{"compound": "RaCaCu2O4", "space_group": "P4/mmm, No. 123", "method": "r²SCAN+U", "theoretical energy gap [eV]": 0.63}
{"compound": "Zn3Al2Se6", "space_group": "R3", "method": "TASK", "theoretical energy gap [eV]": 3.44}
{"compound": "Rh5Sn", "space_group": "Cmmm, No. 65", "method": "r2SCAN meta-GGA", "theoretical energy gap [eV]": 0.00}
{"compound": "La3Au3Bi4", "space_group": "I-43d", "method": "HSE06 hybrid DFT", "theoretical energy gap [eV]": 0.77}
{"compound": "Bi2Ga2Se5", "space_group": "P-3m1, No. 164", "method": "r²SCAN+rVV10", "theoretical energy gap [eV]": 0.00}
{"compound": "CoPbGe", "space_group": "F-43m, No. 216", "method": "DFT (PBEsol)", "theoretical energy gap [eV]": 0.00}
{"compound": "ZnSiAsP", "space_group": "I2_12_12_1, No. 24", "method": "HSE06 hybrid DFT", "theoretical energy gap [eV]": 1.81}
{"compound": "cinnabar-type HgSe", "space_group": "P3221", "method": "HSE06+D3", "theoretical energy gap [eV]": 1.26, "expt.": "HgSe (F-43m): band gap 0.0 eV (zero-gap material)"}
{"compound": "CuMg2AlSe4", "space_group": "I-4, No. 82", "method": "HSE06 hybrid DFT", "theoretical energy gap [eV]": 2.68}
{"compound": "GeSi3O8", "space_group": "P3221", "method": "G0W0 with spin-orbit coupling", "theoretical energy gap [eV]": 8.85}
{"compound": "Hf3SnO8", "space_group": "P-1", "method": "r2SCAN meta-GGA", "theoretical energy gap [eV]": 3.99}
{"compound": "EuGd3S4", "space_group": "Pmmm, No. 47", "method": "HSE06 hybrid DFT", "theoretical energy gap [eV]": 0.00}
{"compound": "ZrTi3Ge4O12", "space_group": "I4mm", "method": "HSE06 hybrid DFT", "theoretical energy gap [eV]": 2.68}
{"compound": "Zn3Al2Te6", "space_group": "C2, No. 5", "method": "HSE06 hybrid DFT", "theoretical energy gap [eV]": 2.47}
{"compound": "chalcopyrite CuAlSe2", "method": "HSE06+D3", "theoretical energy gap [eV]": 2.48, "expt.": "band gap 2.67 eV (295 K)"}
{"compound": "Co4ZnGa11", "space_group": "P2/m, No. 10", "method": "r2SCAN meta-GGA", "theoretical energy gap [eV]": 0.00}
{"compound": "SnSe2", "space_group": "Fd-3m", "method": "r2SCAN meta-GGA", "theoretical energy gap [eV]": 0.66, "expt.": "SnSe2 (trigonal, P-3m1): band gap 0.97 eV"}
{"compound": "Y3Pd5", "space_group": "Cmcm, No. 63", "method": "r2SCAN meta-GGA", "theoretical energy gap [eV]": 0.00}
{"compound": "Cd3Ti2O7", "space_group": "Cmc2_1, No. 36", "method": "r2SCAN meta-GGA", "theoretical energy gap [eV]": 2.63}
{"compound": "Ba3(AsO4)2", "space_group": "R-3m, No. 166", "method": "an optimally tuned hybrid with spin-orbit coupling", "theoretical energy gap [eV]": 7.52}
{"compound": "KAlSb4", "space_group": "Pnma", "method": "HSE06 hybrid DFT", "theoretical energy gap [eV]": 0.71}
{"compound": "B3 ZnO", "method": "HSE06 hybrid DFT", "theoretical energy gap [eV]": 2.38, "expt.": "band gap 3.27 eV (zinc blende)"}
{"compound": "Rh8Zn5B4", "space_group": "Cmmm", "method": "r2SCAN meta-GGA", "theoretical energy gap [eV]": 0.00}
{"compound": "Ag3FeV2O8", "space_group": "C2/c, No. 15", "method": "r2SCAN meta-GGA", "theoretical energy gap [eV]": 1.32}
{"compound": "ordered MgSe0.75S0.25", "space_group": "R3m, No. 160", "method": "HSE06 hybrid DFT", "theoretical energy gap [eV]": 3.65}
{"compound": "ordered Mg0.2Cd0.8Se", "space_group": "P3m1, No. 156", "method": "HSE06 hybrid DFT", "theoretical energy gap [eV]": 1.70}
{"compound": "NiAl2", "space_group": "I4/mmm", "method": "r2SCAN meta-GGA", "theoretical energy gap [eV]": 0.00}
{"compound": "Zr2SnO6", "space_group": "P-31m", "method": "G0W0 with spin-orbit coupling", "theoretical energy gap [eV]": 4.36}
{"compound": "Lu2Te3", "space_group": "Fddd", "method": "G0W0 with spin-orbit coupling", "theoretical energy gap [eV]": 1.39}
{"compound": "AgMgGaSe3", "space_group": "Cm", "method": "G0W0 with spin-orbit coupling", "theoretical energy gap [eV]": 1.59}
{"compound": "SnV2O7", "space_group": "Pa-3, No. 205", "method": "HSE06 hybrid DFT", "theoretical energy gap [eV]": 4.41}
{"compound": "Sr4Zr3TiO12", "space_group": "P4/mmm", "method": "G0W0 with spin-orbit coupling", "theoretical energy gap [eV]": 3.87}